DFT results

AlHg$_{2}$LiSe$_{4}$ (I$\bar{4}$), (110)-plane biaxial strain: +2%; HSE06; calculated smallest direct gap 1.657 eV
CuP (Cmcm), same cell size and shape as RuP; HSE12s+SOC; calculated band gap 0.00 eV
WHf$_{2}$Sb (P4/mmm); HSE12s; density of states within about 0.2 eV of the Fermi level 0.647 states/eV per atom; mean Fermi velocity 4.191 10⁵ m/s
Pd$_{2}$V (Immm); PBEsol (remark: without LO-TO splitting); top optical phonon 231 cm⁻¹
HgSb$_{2}$Se$_{2}$Cl$_{2}$ (C2/m), +2.4% (001) biaxial strain, out-of-plane dimension fixed; optB88-vdW; calculated smallest direct gap 0.419 eV
PtPd$_{2}$V (P4/mmm); HISS; net moment 0.42 μB per atom
ScInN2 (R3m), -1.5% biaxial strain in the (0001) plane; LDA; energy relative to the unstrained cell 5.844 meV/atom; mean in-plane stress, positive in tension -4.345 GPa
BTe (P$\bar{3}$m1); HSE06+D3; lowest optical phonon at the zone centre (negative if imaginary) 95.56 cm⁻¹
TaSi$_{2}$C$_{3}$ (P3m1), +2% [0001] uniaxial strain; HSEsol; calculated band gap 0.00 eV
Hg$_{2}$SnSiBi$_{4}$ (I$\bar{4}$); r2SCAN; volume 36.2 Å³ per atom
VTa$_{2}$Si$_{6}$ (C222); r2SCAN; density of states within about 0.2 eV of the Fermi level 0.360 states/eV per atom
InAgZr (P6$_{3}$/mmc); LDA; density of states within about 0.2 eV of the Fermi level 0.772 states/eV per atom
Fe$_{2}$Sr$_{3}$O$_{5}$ (Immm), under 6 GPa; LDA+U; calculated band gap 0.00 eV
Be$_{2}$SSe (I$\bar{4}$2d); r2SCAN; volume 15.8 Å³ per atom
Al$_{2}$In$_{3}$Sb$_{2}$As$_{3}$ (R3m); SevenNet-l3i5 (machine-learned potential) (remark: without LO-TO splitting); top optical phonon 342 cm⁻¹
kesterite SnZnCu$_{2}$S$_{4}$, -4.5% [001] uniaxial strain; vdW-DF-cx; volume 19.9 Å³ per atom [measured: unstrained SnZnCu2S4 (I-4): volume = 20.02 Å³/atom (293 K, diffraction)]
HfW5Ga2 (P-4m2); PET-OMat-S (machine-learned potential); elastic constant C44 78.72 GPa; Poisson's ratio (Hill average) 0.300; longitudinal speed of sound in a polycrystal 4.646 km/s; transverse speed of sound in a polycrystal 2.483 km/s; elastic Debye temperature 326.0 K
Pb$_{5}$Sn$_{3}$Rh$_{4}$ (P$\bar{4}$3m); PBEsol (remark: doubtful); energy of mixing from RhSn2 and RhPb2 in the Fm-3m structure 20.28 meV/atom
ZnCuY$_{2}$Sb$_{2}$O$_{2}$ (P$\bar{4}$m2); BEEF-vdW; density of states within about 0.2 eV of the Fermi level 0.164 states/eV per atom
Nb6C2ON3 (Cm), -2.4% biaxial strain in the (001) plane; MS-PBEl; density of states within about 0.4 eV of the Fermi level 0.149 states/eV per atom
Al$_{2}$MnV (F$\bar{4}$3m), -3% axial strain along [110] at fixed cross-section; HSE06; mean distance to the nearest neighbour 2.464 Å; shortest distance from V to its first shell of neighbours 2.432 Å; longest distance from V to its first shell of neighbours 2.581 Å
TiSi$_{2}$O$_{6}$ (P$\bar{3}$1m); MACE-MPA-0 (machine-learned potential); volume 8.8 Å³ per atom
Al$_{2}$Ga$_{2}$As$_{3}$Sb (C2), (001)-plane biaxial strain: -2%; GFN1-xTB (tight binding); volume 23.4 Å³ per atom
Heusler Rh$_{2}$MnSi; r2SCAN; lowest optical phonon at the zone centre (negative if imaginary) 201.9 cm⁻¹